DFT results

Calculations on substitutional hydrogen on the fluorine site (H_F) (next to 3 Sn and 1 Sr) in rhombohedral SnSrF4 in R-3m (substituted fraction x = 1/16) with HSE06@PBE yield a computed widest gap near the Fermi level of 3.579 eV and a computed gap between filled and empty levels of 3.579 eV.
With DFT-LDA, we obtain for a neutral missing silicon atom (v_Si) in willemite-II trisilicon tetranitride (28 atoms/cell) a mean outward shift of the defect site's first shell of neighbours of 0.126 Å and a largest shift of a host atom of 0.163 Å.
With HSE06@PBE, we obtain for the (11-20) surface plane of rhombohedral AlGaO3 in R3c (t_film = 7.4 Å) an electron affinity of 4.6 eV.
With DFT-LDA, we obtain for the (0001) surface plane of hcp yttrium in P6_3/mmc (t_film = 16.7 Å) (remark: doubtful: it includes the strain energy of another functional's geometry) a surface energy of 1.2 J/m2.
Calculations on a neutral missing oxygen atom (v_O) (site 3 of 4) in triclinic sodium orthostannate in P-1 (36 atoms/cell) with B3LYP yield a computed widest gap near the Fermi level of 2.713 eV and a computed gap between filled and empty levels of 2.713 eV.
With PET-OMAD-S (machine-learned potential), we obtain for neutral interstitial boron (B_i) in tetragonal TaSiAs in P4/nmm (+1% biaxial (001) strain, 24-atom supercell, elemental reference states) a formation energy of 2.5 eV.
Calculations on tetragonal Al4Sb2AsP in P-42m with PBEsol+D3(BJ) yield a computed band gap of 0.5 eV.
With MACE-MPA-0+D3(BJ) (machine-learned potential), we obtain for neutral selenium on the molybdenum site (Se_Mo) in a sheet of molybdenum(IV) selenide (Se-rich case, periodic cell with 36 atoms) a formation energy of 2.3 eV.
Calculations on substitutional silicon on the boron site (Si_B) in rhombohedral CaB2PtO6 in R-3 (12.5% Si substitution) with GGA-PBEsol yield a net spin moment of the cell of 1 μB and a largest spin moment on one atom of 0.580 μB.
Calculations on the (11-20) surface plane of rhombohedral magnesium tin nitride in R3m (t_film = 5.1 Å) with GGA-PBEsol (remark: doubtful: the gap is so narrow that the bands may be crossed or inverted) yield a computed band gap of 0.1 eV. When bulk MgSnN2 (alloy, Fm-3m) is measured, the band gap is 2.3 eV.
Calculations on the (110) surface plane of Heusler Co2FeGe (t_film = 8.1 Å) with GGA-PBEsol (remark: doubtful: it includes the strain energy of another functional's geometry) yield a surface energy of 1.9 J/m2.
With GGA-PBEsol, we obtain for the (110) surface of Heusler TiCo2Sn in Fm-3m (4.2 Å film) a work function of 4.2 eV.
Calculations on a 2D sheet of ordered Mo0.25W0.75Te2 with HSE (remark: doubtful: the step to a band edge, which was taken from another method's bands, may not hold here) yield an ionization energy of 5.0 eV.
With GGA-PBEsol, we obtain for orthorhombic Cd2PbSn5Se2Te6 in Fmmm a volume of 29 Å³/atom.
Calculations on a sheet of α-PtO2 in P-3m1 (2 layers) with PBE+D3(BJ) yield a computed smallest direct gap of 2.032 eV.
Calculations on hexagonal Sn5Mn6MgGe in P6mm with r²SCAN+rVV10 yield a density of states within about 0.4 eV of the Fermi level of 0.606 states/eV per atom, a spin polarisation near the Fermi level of -37.90 % and a largest spin moment on one atom of 3.659 μB.
With DFT-LDA, we obtain for a neutral missing silicon atom (v_Si) in α-cristobalite silicon(IV) oxide (O-rich case, periodic cell with 24 atoms) a formation energy of 7.1 eV.
Calculations on a 2D sheet of orthorhombic stannous sulfide in Pnma (3 monolayers) with HSE yield a computed band gap of 1.7 eV. As measured, SnS (Pnma) has an optical gap of 1.41 eV (film, 4 layers, 1.8 nm, optical absorbance).
Calculations on tetragonal Al5Cu2Rh5NbTi in P4mm with r²SCAN (remark: doubtful: it includes the strain energy of another functional's geometry) yield an energy of mixing from Ti2Rh5Cu2Al5 and Nb2Rh5Cu2Al5 in the P4mm structure of 6.117 meV/atom.
Calculations on the (010) surface of Li2TiO3 in C2/c (8.6 Å film) with revPBE yield an ionization energy of 6.2 eV.
With GGA-PBEsol, we obtain for the (010) surface plane of monoclinic ZnCd3S2Se2 in Cm (t_film = 10.3 Å) a mean distance to the nearest neighbour of 2.428 Å, a distance between the film's outermost nuclei of 8.801 Å and a shortest distance between two atoms of 2.244 Å.
With GGA-PBE, we obtain for the (100) surface of TaNbN in P4/nmm (6.3 Å film) a surface energy of 2.4 J/m2.
Calculations on the (111) surface plane of L12 Co3Ta in Pm-3m (t_film = 8.4 Å) with PET-MAD-S 1.6 (machine-learned potential) yield a surface energy of 3.1 J/m2.
Calculations on the (11-20) surface plane of rhombohedral AgMg in R-3m (t_film = 8.9 Å) with WC (remark: doubtful: it includes the strain energy of another functional's geometry) yield a surface energy of 0.9 J/m2.